Computed values

Formula  Symmetry  Case  Theory  Remark  Result  experiment
Sc2AlN3  Cm  -  PBEsol  -  density 3.606 g/cm³; mean distance to the nearest neighbour 2.015 Å; lattice constant a 10.88 Å; lattice constant b 3.524 Å; lattice constant c 7.637 Å; β of the conventional cell 90.69 °  -
NpCuSbO  P4/nmm, tetragonal  -  PBEsol  -  density 10.64 g/cm³; mean distance to the nearest neighbour 2.434 Å; lattice constant a 3.939 Å; lattice constant c 8.818 Å; mean distance from the Sb site to its 4 nearest neighbours 2.576 Å  -
Sc2AlNbO7  C2/m, monoclinic  C2/m ordered phase, 100% dissimilar pairs  r2SCAN  -  density 3.697 g/cm³; mean distance to the nearest neighbour 1.861 Å; lattice constant a 11.06 Å; lattice constant b 8.943 Å; lattice constant c 6.382 Å; β of the conventional cell 113.7 °  -
CaTiIrAl  P4_222, tetragonal  -  r2SCAN  -  density 7.439 g/cm³; mean distance to the nearest neighbour 2.759 Å; lattice constant a 6.515 Å; lattice constant c 6.462 Å  -
cubic double perovskite barium zinc tungstate  -  -  PBEsol  -  density 7.776 g/cm³; mean distance to the nearest neighbour 2.135 Å; lattice constant a 8.090 Å; mean distance from the Zn site to its 6 nearest neighbours 2.115 Å  a = 8.118 Å (powder XRD)
Co6Ru  C2/m, monoclinic  -  r2SCAN  -  density 9.450 g/cm³; mean distance to the nearest neighbour 2.480 Å; lattice constant a 8.390 Å; lattice constant b 2.537 Å; lattice constant c 7.537 Å; β of the conventional cell 95.28 °  -
TlCuCdS2  P2/c, monoclinic  -  PBEsol  -  density 6.199 g/cm³; mean distance to the nearest neighbour 2.424 Å; lattice constant a 6.935 Å; lattice constant b 5.060 Å; lattice constant c 7.004 Å; β of the conventional cell 104.4 °  -
PdSiS2Te  C2/m, monoclinic  -  r²SCAN+rVV10  -  density 4.604 g/cm³; mean distance to the nearest neighbour 2.264 Å; lattice constant a 14.66 Å; lattice constant b 3.482 Å; lattice constant c 9.588 Å; β of the conventional cell 105.9 °  -
Ba3NdZn4  P4/mmm, tetragonal  -  PBEsol  -  density 5.772 g/cm³; mean distance to the nearest neighbour 3.288 Å; lattice constant a 3.879 Å; lattice constant c 15.64 Å; mean distance from the Nd site to its 8 nearest neighbours 3.136 Å  -
ZrWS4  P2/m, monoclinic  -  r²SCAN+D3(BJ)  -  density 5.644 g/cm³; mean distance to the nearest neighbour 2.453 Å; lattice constant a 5.850 Å; lattice constant b 3.413 Å; lattice constant c 5.943 Å; β of the conventional cell 90.27 °  -
TiZrAl4  F-43m, cubic  -  r2SCAN  -  density 4.088 g/cm³; mean distance to the nearest neighbour 2.756 Å; lattice constant a 7.376 Å; mean distance from the Ti site to its 16 nearest neighbours 3.092 Å  -
La2Mn3ZnSi4  P-4m2  -  PBEsol  -  density 6.079 g/cm³; mean distance to the nearest neighbour 2.554 Å; lattice constant a 4.036 Å; lattice constant c 10.40 Å; mean distance from the Si site to its 5 nearest neighbours 2.442 Å  -
Li2NbVS4  P-6m2, hexagonal  -  PBEsol  -  density 4.045 g/cm³; mean distance to the nearest neighbour 2.440 Å; lattice constant a 3.268 Å; lattice constant c 12.69 Å; mean distance from the Li site to its 6 nearest neighbours 2.514 Å  -
YSc2Al3N6  Cm, monoclinic  -  PBEsol  -  density 4.532 g/cm³; mean distance to the nearest neighbour 2.085 Å; lattice constant a 16.00 Å; lattice constant b 3.073 Å; lattice constant c 5.410 Å; β of the conventional cell 108.7 °  -
Mn2In  Cmcm, orthorhombic  -  PBEsol  not the ground state  density 8.237 g/cm³; mean distance to the nearest neighbour 2.646 Å; lattice constant a 2.921 Å; lattice constant b 13.67 Å; lattice constant c 4.535 Å; mean distance from the Mn site to its 12 nearest neighbours 2.785 Å  -
MgFeO2  P4/mmm, tetragonal  -  r2SCAN  -  density 4.875 g/cm³; mean distance to the nearest neighbour 2.111 Å; lattice constant a 2.986 Å; lattice constant c 4.284 Å; mean distance from the Fe site to its 4 nearest neighbours 2.111 Å  -
Sc2PtCoGa4  Amm2, orthorhombic  -  r2SCAN  -  density 7.998 g/cm³; mean distance to the nearest neighbour 2.528 Å; lattice constant a 6.560 Å; lattice constant b 4.106 Å; lattice constant c 9.601 Å; mean distance from the Pt site to its 9 nearest neighbours 2.657 Å  -
Co2SSe2  R-3m, rhombohedral  -  rev-vdW-DF2  -  density 6.443 g/cm³; mean distance to the nearest neighbour 2.337 Å; lattice constant a 3.391 Å; lattice constant c 23.91 Å; mean distance from the Co site to its 6 nearest neighbours 2.367 Å  -
La2MnO4  Fmmm, orthorhombic  -  r2SCAN  -  density 6.702 g/cm³; mean distance to the nearest neighbour 2.144 Å; lattice constant a 5.538 Å; lattice constant b 5.540 Å; lattice constant c 12.81 Å; mean distance from the Mn site to its 4 nearest neighbours 1.958 Å  -
CrSiO3  Pmma  -  r²SCAN+rVV10  not the ground state  density 3.568 g/cm³; mean distance to the nearest neighbour 1.701 Å; lattice constant a 9.369 Å; lattice constant b 2.893 Å; lattice constant c 4.399 Å; mean distance from the Cr site to its 4 nearest neighbours 1.985 Å  -
RuPtP  F-43m, cubic  under biaxial strain of -1% in the (110) plane  r2SCAN  -  density 12.67 g/cm³; mean distance to the nearest neighbour 2.390 Å; shortest distance from Pt to its first shell of neighbours 2.394 Å; longest distance from Pt to its first shell of neighbours 2.417 Å; strain normal to the (110) plane 1.048 %  -
Ti2Ru2In  P4/mbm, tetragonal  -  r2SCAN  -  density 8.392 g/cm³; mean distance to the nearest neighbour 2.660 Å; lattice constant a 7.335 Å; lattice constant c 3.036 Å; mean distance from the Ru site to its 11 nearest neighbours 2.770 Å  -
HgPbMn2Te4  C2/m, monoclinic  -  r2SCAN  -  density 7.626 g/cm³; mean distance to the nearest neighbour 2.949 Å; lattice constant a 14.72 Å; lattice constant b 4.225 Å; lattice constant c 7.283 Å; β of the conventional cell 98.78 °  -
Ni2Se3  R-3m  -  r²SCAN+rVV10  -  density 6.756 g/cm³; mean distance to the nearest neighbour 2.345 Å; lattice constant a 3.542 Å; lattice constant c 48.09 Å; mean distance from the Ni site to its 6 nearest neighbours 2.373 Å  -